DFT-LDA gives tetragonal Fe<sub>2</sub>CoNi [P4/mmm] (remark: without LO-TO splitting) a highest-frequency Γ mode without LO–TO splitting of 308 cm-1.

PET-OMat-S (machine-learned potential) predicts that zinc-blende BP [F-43m] (+1.5% uniaxial strain along [111]) (remark: without LO-TO splitting) has a highest-frequency Γ mode without LO–TO splitting of 796 cm-1. Experimentally, unstrained BP (zinc blende, F-43m) has a highest zone-centre phonon of 794 cm⁻¹ (300 K, Raman scattering).

MACE-MPA-0 (machine-learned potential) gives tetragonal NaGdO<sub>2</sub> [I4<sub>1</sub>/amd] (remark: without LO-TO splitting) a highest-frequency Γ mode without LO–TO splitting of 390 cm-1.

GGA-PBE gives a sheet of SnS2 (+4% uniaxial strain along a shortest lattice vector) (remark: without LO-TO splitting) a highest-frequency Γ mode without LO–TO splitting of 334 cm-1.